formula, space group, system, experiment, theory, remark, result
beta-tin, -, -, volume 27.05 Å³/atom (diffraction), PET-OMat-S (machine-learned potential), -, volume 28.5 Å³/atom
CaCu5-type Cu5Sr, -, (0001)-plane biaxial strain: -1%, -, DFT-LDA, -, "density of states within about 0.2 eV of the Fermi level 0.493 states/eV per atom; energy relative to the unstrained cell 1.548 meV/atom; mean in-plane stress, positive in tension -1.470 GPa"
KCsTeCl6, "F-43m, #216", (111)-plane biaxial strain: +3%, -, DFT (PBE), -, "hole mass (harmonic mean over directions) 2.574 m_e; energy relative to the unstrained cell 1.017 meV/atom; mean in-plane stress, positive in tension 0.412 GPa"
Ag3As, Pmm2, -, -, r2SCAN meta-GGA, -, volume 17.9 Å³/atom
Hf3TaSe7Te, P3m1, -, -, DFT (PBE), -, density of states within about 0.4 eV of the Fermi level 0.278 states/eV per atom
TiZrSn2O6, "P4mm, #99", at the lattice parameters of Pb2ZrTiO6, -, DFT (PBE), without LO-TO splitting, highest zone-center phonon frequency 829 cm-1
rutile SnO2, P42/mnm, at 8 GPa, -, r2SCAN meta-GGA, -, hole mass (harmonic mean over directions) 1.391 m_e
Al4Ni3Pt, "Pm, #6", +1% strain applied along the [010] axis, -, DFT (PBEsol), -, "density of states within about 0.2 eV of the Fermi level 0.358 states/eV per atom; energy relative to the unstrained cell 0.853 meV/atom; uniaxial stress, positive in tension 2.130 GPa"
Ba2ScNbO6, Pmm2, +2.4% biaxial strain in the (010) plane, -, DFT (PBEsol), -, "energy relative to the unstrained cell 12.37 meV/atom; mean in-plane stress, positive in tension 5.744 GPa"
SnHfS2Se2, "P3m1, #156", "+3% biaxial strain parallel to (0001), zero out-of-plane strain", -, PBE+D3(BJ), -, "energy relative to the unstrained cell 18.72 meV/atom; mean in-plane stress, positive in tension 3.973 GPa"
TiZr2HfO8, "Cmm2, #35", "-4.5% biaxial strain parallel to (001), zero out-of-plane strain", -, HSE06 hybrid DFT, -, calculated band gap 4.64 eV
TaTiSiGe, "Pmn21, #31", -, -, r2SCAN meta-GGA, -, calculated band gap 0.00 eV
ZnHgMgTe3, "Imm2, #44", +1% strain applied along the [010] axis, -, DFT-LDA, -, mean electron effective mass 0.06 m_e
TlHF2, P4/mmm, -, -, PET-MAD-S 1.6 (machine-learned potential), -, lowest optical phonon at the zone centre (negative if imaginary) -53.67 cm⁻¹
hexagonal-diamond germanium, -, "-2.4% biaxial strain parallel to (10-10), zero out-of-plane strain", "unstrained Ge (4-layer polytype, P63/mmc): highest zone-centre phonon 299 cm⁻¹ (powder, Raman)", DFT-LDA, "doubtful: the k-mesh, or the interpolation on it, may be too coarse; without LO-TO splitting", highest zone-center phonon frequency 315 cm-1
CdCoSi2As2, "R3m, #160", -, -, r2SCAN meta-GGA, doubtful: it includes the strain energy of another functional's geometry, formation energy 0.19 eV/atom
aluminum diboride, "P6/mmm, #191", -, "highest zone-centre phonon 980 cm⁻¹ (hexagonal AlB2-type, Raman scattering)", MACE-MPA-0 (machine-learned potential), without LO-TO splitting, highest zone-center phonon frequency 637 cm-1
YScO3, "C2/m, #12", -, -, DFT (PBE), doubtful, mean electron effective mass 1.78 m_e
δ-WN, P-6m2, +2.4% uniaxial strain along [1-100], -, DFT (PBE), doubtful, energy relative to the unstrained cell 9.384 meV/atom
tungsten disulfide, -, "sheet, uniaxial ε = +1% along the shortest lattice translation", -, r2SCAN meta-GGA, without LO-TO splitting, highest zone-center phonon frequency 434 cm-1
YSc, P-6m2, "+2.4% biaxial strain in the (0001) plane, other dimensions held", -, DFT (PBE), without LO-TO splitting, highest zone-center phonon frequency 184 cm-1
HgCs2GeBr6, "P4/mmm, #123", -, -, DFT (PBEsol), doubtful, density of states within about 0.4 eV of the Fermi level 0.068 states/eV per atom
NaCl-type rubidium bromide, -, -, -, DFT-LDA, -, hole mass (harmonic mean over directions) 1.419 m_e
tantalum disilicide, "P6/mmm, #191", -, -, SCAN, doubtful: it includes the strain energy of another functional's geometry, energy relative to the Fddd structure 484.5 meV/atom
AlSc2N3, "Immm, #71", (001)-plane biaxial strain: +1%, -, DFT (PBE), -, calculated smallest direct gap 1.636 eV
SnHgSeTe, -, sheet, -, r2SCAN meta-GGA, doubtful, ionization energy 5.03 eV
CuPt-ordered Ga2PAs, -, +1.5% strain applied along the [0001] axis, -, r²SCAN+D3(BJ), -, "energy relative to the unstrained cell 2.300 meV/atom; uniaxial stress, positive in tension 2.337 GPa"
Fe4Co3Pd, P4/mmm, P4/mmm order with 50% unlike pairs, -, DFT (PBEsol), -, volume 11.6 Å³/atom
Ge3Si3N8, Pm, -, -, HSE06@PBE, -, calculated smallest direct gap 4.512 eV
zinc oxide, "P4/nmm, #129", -, -, rev-vdW-DF2, doubtful, density of states within about 0.2 eV of the Fermi level 0.054 states/eV per atom
NbTa2HfN4, "P3m1, #156", "P3m1 configuration, 10% heteroatomic pairs", -, DFT (PBEsol), -, volume 10.6 Å³/atom
WNbAl6, C2/m, -, -, PET-OMat-S (machine-learned potential), -, volume 15.6 Å³/atom